Calculated properties

r2SCAN predicts that In on the Cu site in chalcopyrite copper aluminum disulfide (1-in-8 replacement) has a lattice parameter a of 5.362 Å, a cell parameter along the c axis of 10.56 Å, an average distance from the impurity site to the 4 nearest atoms of 2.765 Å and a lattice volume change on a per-atom basis of 3.315 %.
LDA gives Au on the Ag site (next to 12 Ag) in rhombohedral Ag4 Pt1 (space group R-3m, no. 166) (1-in-28 replacement) (remark: doubtful: it includes the strain energy of another functional's geometry) a substitution energy E_sub of -0.16 eV.
rMS-RPBEl predicts that Bi on the Mn site in orthorhombic Cd2 Hg1 Mn1 Te4 (space group Pmm2, no. 25) (1-in-4 replacement) (remark: doubtful: it includes the strain energy of another functional's geometry) has a substitution energy E_sub of 1.73 eV.
PBEsol+DMFT predicts that Ni on the Co site (site 1 of 2) in monoclinic C2 Co3 O10 Se2 (space group C2/m, no. 12) (1-in-6 replacement) has a maximum long-time d-shell magnetic moment in the paramagnetic phase of 2.885 μ_B and a maximum short-time (τ = 0) d-shell moment of 2.906 μ_B.
HSE06 gives monoclinic As2 Au2 Cs1 K2 Na1 (space group Pm, no. 6) an E_form of -0.51 eV atom⁻¹.
PBEsol predicts that rhombohedral holmium oxyfluoride has a highest spin magnetic moment among all atomic sites of 3.863 μ_B.
rev-vdW-DF2 gives rhombohedral C7 Nb3 Ta2 V2 (space group R3m, no. 160) an electronic density of states near the Fermi level (within about 0.4 eV) of 0.426 states/eV per atom.
r2SCAN gives a neutral Ru antisite on the Ir site in tetragonal Ir1 La2 O2 P2 Ru1 (space group P-4m2, no. 115) (supercell of 32 atoms) an average outward relaxation of the first-neighbor shell around the defect of -0.033 Å and a maximum atomic displacement in the host lattice of 0.033 Å.
r2SCAN predicts that orthorhombic Cu1 Ni2 Ti1 (space group Pmmn, no. 59) has a lattice parameter a of 4.191 Å, a lattice constant b of 5.136 Å, a cell parameter along the c axis of 4.384 Å, a mass density of 8.054 g/cm3, a mean nearest-neighbour (NN) spacing of 2.487 Å and a shortest interatomic distance of 2.475 Å. As measured, Cu1 Ni2 Ti1 (Pmmn) has a = 5.067, b = 4.216, c = 4.495 Å (on the paper's own axes).
LDA gives Nb on the Mg site in tetragonal magnesium acetylide (space group P42/mnm, no. 136) (1-in-16 replacement) a total spin moment per cell of 0.997 μ_B and a highest spin magnetic moment among all atomic sites of 0.611 μ_B.
HSE06 gives an ultrathin sheet of Ge2 Pt1 S2 Te2 an ionisation energy of 6.25 eV.
LDA predicts that the (110) surface of TaNbMo2 (space group P4/mmm) (4.5 Å film) has an electronic density of states near the Fermi level (within about 0.2 eV) of 1.446 states/eV per atom.
PBEsol predicts that a neutral Ac interstitial in trigonal Ac1 Cu1 O6 Te1 (space group P312, no. 149) (supercell of 27 atoms) has a highest spin magnetic moment among all atomic sites of 0.595 μ_B.
r2SCAN+SOC predicts that Pb on the In site (6-fold site) in trigonal In3 Pt2 (space group P-3m1, no. 164) (1-in-18 replacement) has an electronic density of states near the Fermi level (within about 0.4 eV) of 0.253 states/eV per atom.
PBEsol gives Mg3Au2In (space group Pmc21) an electronic density of states near the Fermi level (within about 0.4 eV) of 0.291 states/eV per atom.
MEAM (force field) predicts that a Cu3Au-type PdCu3(311) slab (5.5 Å slab) has an E_surf of 1.54 J/m^2.
HSE06 predicts that Br on the O site (site 1 of 6) in monoclinic Bi2 O12 S3 (space group C2/c, no. 15) (1-in-24 replacement) (remark: doubtful) has a computed max. energy gap near EF of 1.985 eV.
r2SCAN predicts that the (001) surface of SrMgSn (space group Pnma) (4.4 Å film) has an E_surf of 0.63 J/m^2.
PBEsol predicts that Pb on the Bi site in rhombohedral Bi1 F6 Ni1 (space group R-3, no. 148) (1-in-4 replacement) (remark: doubtful) has a total spin moment per cell of 5 μ_B.
r2SCAN+D3(BJ)-ATM predicts that KTlO2 (space group R-3m) has a computed max. energy gap near EF of 1.336 eV and a computed E_gap (HOMO-LUMO) of 1.336 eV.
PET-OMAD-S (machine-learned potential) predicts that the (10-10) surface of ScAu2Zn2Ga (space group P-3m1) (11.6 Å film) has an E_surf of 1.21 J/m^2.
HSE06 gives monoclinic Cd2 O1 S1 (space group Cm, no. 8) a lattice parameter a of 12.85 Å, a lattice constant b of 3.880 Å, a cell parameter along the c axis of 6.634 Å, a mass density of 5.593 g/cm3, a mean nearest-neighbour (NN) spacing of 2.281 Å and a cell angle beta (conventional cell) of 101.6 degrees.
r2SCAN gives cubic Li1 Rh1 Sb1 Sc1 (space group F-43m, no. 216) a lattice parameter a of 6.407 Å.
EAM (force field) predicts that monoclinic Cu3 Ni2 Pt1 (space group Cm, no. 8) (remark: without LO-TO splitting) has a highest Γ-point phonon frequency of 294 cm⁻¹.
LDA gives cubic Cr6 Si1 Sn1 (space group Pm-3, no. 200) an electronic density of states near the Fermi level (within about 0.4 eV) of 0.830 states/eV per atom.
LDA gives a monoclinic Ti1 V5(110) slab (space group C2/m, no. 12) (14.5 Å slab) a WF of 4.15 eV.
PBEsol gives a (110)-oriented film of Mo1 Nb1 W1 (thickness ≈ 8 Å, indexed as {10-10} in the underlying hexagonal cell) a WF of 4.08 eV.
r2SCAN gives Rb substituting for Ba in Ba2Pt6GaGe (space group R-3m) (1 in 6) an electronic density of states near the Fermi level (within about 0.4 eV) of 0.346 states/eV per atom.
PBEsol gives orthorhombic Au2 S5 Se1 Th2 Tl2 (space group Amm2, no. 38) a mass density of 8.306 g/cm3, a mean nearest-neighbour (NN) spacing of 2.662 Å, a lattice parameter a of 10.62 Å, a lattice constant b of 4.120 Å, a cell parameter along the c axis of 13.76 Å and a mean Se–neighbor distance (3 nearest neighbors) of 2.766 Å.
HSE06 gives tetragonal Ta4 W5 (space group I4/mmm, no. 139) an electronic density of states near the Fermi level (within about 0.4 eV) of 0.576 states/eV per atom.
HISS gives trigonal Bi2 Hf3 Zn1 Zr3 (space group P31m, no. 157) an electronic density of states near the Fermi level (within about 0.4 eV) of 0.423 states/eV per atom.
r2SCAN predicts that a cubic In1 Nb1 Ti2(110) slab (space group Fm-3m, no. 225) (6.9 Å slab) has an electronic density of states near the Fermi level (within about 0.2 eV) of 1.384 states/eV per atom.